Computed values

Sc2AlN3 (Cmcm), (001) surface, 6.5 Å film
functional: DFT (LDA)
theoretical minimum vertical band gap: 0.643 eV

defect chalcopyrite Ga2HgSe4, Ga-site Ti (site 1 of 2), 10% Ti
functional: DFT (LDA)
theoretical largest gap near EF: 0.816 eV
theoretical energy separation between the highest filled and lowest empty states: 0.000 eV
expt.: undoped Ga2HgSe4 (I-4): band gap 1.95 eV (single crystal, photoelectric measurements)

Sr6Si4Sb7Se (P1), far pair
functional: DFT-PBEsol
pair binding energy (negative = bound): -0.005 eV

YSc5N6 (C2/m)
functional: DFT (r2SCAN)
lattice parameter a: 16.82 Å
unit-cell edge length b: 3.238 Å
c-axis length: 5.613 Å
density: 4.583 g/cm³
avg. NN distance rNN: 2.255 Å
interaxial angle β in the conventional cell: 109.5 deg

trigonal Zn4SSe2Te (P3m1), (11-20)-oriented surface, 4.1 Å film
functional: DFT-PBEsol
electron affinity (EA): 3.00 eV

hexagonal SnNaP (P63mc), neutral Sn antisite on the Na site, 24-atom cell, from the pure elements
functional: MACE-MPA-0 (machine-learned potential)
energy of formation: 1.18 eV

rhombohedral SnZnAsSb (R3m), (11-20)-oriented surface, 6.4 Å film
functional: rev-vdW-DF2
remark: doubtful
density of electronic states g(E) within roughly 0.2 eV on either side of the Fermi level: 0.259 states/eV per atom

monoclinic GeSiO4 (P21), (001)-oriented surface, 14.3 Å film
functional: PBE0@PBE
E_vac − E_VBM: 9.91 eV

tetragonal Ge2CO2 (I-4m2), neutral C-site vacancy, 25-atom cell, from the pure elements
functional: SevenNet-0+D3(BJ) (machine-learned potential)
energy of formation: -0.01 eV

monoclinic TaSbO5 (Pm), Sb-site Sn, 1 in 4
functional: DFT-PBE
lattice parameter a: 3.906 Å
unit-cell edge length b: 3.891 Å
c-axis length: 6.874 Å
average distance from the dopant site to its 6 nearest neighbors: 2.063 Å
ΔV_atom/V_atom: 1.383 %

hexagonal MoP (P-6m2), (11-20)-oriented surface, 11.2 Å film
functional: WC
work function: 4.62 eV

B19 TiAu (Pmma), (110) surface, 7.3 Å film
functional: DFT-PBEsol
magnetization M: 0.42 μ_B/atom

In4Al2As3Sb3 (P1), neutral Sb-on-Al antisite (next to 3 As and 1 Sb), 24-atom cell
functional: DFT-PBE
mean outward NN displacement Δr around the defect: 0.201 Å
maximum host-atom displacement: 0.257 Å

monoclinic Zn3Hg2MgS6 (Cm), Zn-site Cu (site 3 of 3), 1 in 6
functional: DFT-PBE
substitutional energy: 1.69 eV

triclinic LaB2O4Cl (P-1), O-site F (site 3 of 4), 1 in 16
functional: DFT-PBEsol
lattice parameter a: 4.258 Å
unit-cell edge length b: 6.552 Å
c-axis length: 8.039 Å
mean dopant–nearest-neighbour distance: 1.481 Å
ΔV_atom/V_atom: -0.321 %

WTiC2 (R-3m)
functional: DFT-PBE
lattice parameter a: 3.069 Å
c-axis length: 15.12 Å

rhombohedral Cu3AgPt (R3m)
functional: SevenNet-0 (machine-learned potential)
bulk modulus B0: 142 GPa

monoclinic CaCdMgO3 (C2/m)
functional: DFT (LDA)
theoretical bandgap: 1.58 eV

monoclinic In4PSb2As (Pm)
functional: DFT-PBEsol
remark: doubtful
Debye temperature from elastic constants: 222.9 K

CsInI2 (P-3m1)
functional: HSE06@PBE
theoretical bandgap: 2.99 eV

orthorhombic PdCo (Pmmn), (100)-oriented surface, 7.9 Å film
functional: DFT-PBEsol
avg. NN distance rNN: 2.429 Å
distance between the top and bottom atomic planes of the slab: 6.661 Å
shortest interatomic contact: 2.354 Å

tetragonal TlNi2S2 (I4/mmm), (101)-oriented surface, 10.7 Å film
functional: DFT (r2SCAN)
density of electronic states g(E) within roughly 0.2 eV on either side of the Fermi level: 0.942 states/eV per atom

rhombohedral BiSbSeTe2 (R3m), two-dimensional crystal, 1 layer
functional: r2SCAN+D3(BJ)
theoretical minimum vertical band gap: 1.274 eV

trigonal AlGa2As3 (P3m1), (11-20)-oriented surface, 6.0 Å film
functional: CHGNet 0.3.0 (machine-learned potential)
surface energy σ: 0.34 J m-2

monoclinic Ga7P6As (Cm), Ga-site Ge (site 2 of 4), 1 in 14
functional: PBE+D3
remark: doubtful: it includes the strain energy of another functional's geometry
substitutional energy: 1.53 eV

tetragonal Mn2Sb (P4/nmm), (100)-oriented surface, 5.8 Å film
functional: DFT-PBEsol
remark: not the ground state
surface energy σ: 1.53 J m-2

triclinic AlGa2Li2Ge (P1)
functional: r2SCAN+rVV10
density of electronic states g(E) within roughly 0.4 eV on either side of the Fermi level: 0.245 states/eV per atom

3R-AlCuO2, Al-site Si, 1 in 7
functional: WC
remark: doubtful: it includes the strain energy of another functional's geometry
substitutional energy: 2.75 eV

cubic HgGa (P213)
functional: DFT-PBE
cell volume per atom: 23.3 Å³/atom

Si3Ge3N8 (R-3m)
functional: DFT (r2SCAN)
remark: doubtful: it includes the strain energy of another functional's geometry
E_form: -0.49 eV per atom

rock-salt AgBr (Fm-3m)
functional: PBE+D3(BJ)
cell volume per atom: 23.6 Å³/atom
expt.: volume 24.07 Å³/atom (diffraction)

LaTaO4 (Cmc21), (010) surface, 22.5 Å film
functional: DFT-PBE
avg. NN distance rNN: 2.037 Å
distance between the top and bottom atomic planes of the slab: 20.70 Å
shortest interatomic contact: 1.881 Å